AlTaO4 (P-421m), on the lattice of AlVO4; HSE06 hybrid DFT; calculated lowest direct bandgap 5.293 eV
Ge1 Mg2 O6 Si1 (Cc, no. 9), biaxial ε∥ = -2.4%, (010) plane; DFT (PBEsol); total energy per atom referenced to zero strain 9.601 meV/atom; direction-averaged in-plane stress σip (positive for tension) -5.924 GPa
Si4C3Ge (P3m1); DFT-LDA; V/N 12.6 Å3/atom
TaNbCo6 (P4/mmm), at 4 GPa; DFT (PBE); volume strain εV -1.578 %
MgHgO10 (C2/m); MACE-MPA-0 (machine-learned potential) (remark: doubtful: it includes the strain energy of another functional's geometry); formation energy from the elements -0.30 eV per atom
L12 Fe₃Ga, spin-restricted; DFT (PBEsol); a-axis lattice constant 3.532 Å; ρ 8.943 g/cm³; ⟨dNN⟩ 2.497 Å [experiment: Fe3Ga (Pm-3m): a = 3.701 Å (diffraction)]
Ga2 Se1 Te1 (P3̄m1, no. 164), P3̄m1 chemical order, 10% hetero-pairs; SevenNet-l3i5+D3(BJ) (machine-learned potential); ΔE relative to the P6̄m2 ordered structure (30% unlike pairs) -5.706 meV/atom
Al1 In2 O6 Sc1 (Cm, no. 8), +0.5% [100] uniaxial strain; DFT (PBE); a-axis lattice constant 13.18 Å; b 3.269 Å; lattice parameter c 6.238 Å; ρ 5.031 g/cm³; ⟨dNN⟩ 1.957 Å; distance from indium to the closest atom in its first coordination shell 2.011 Å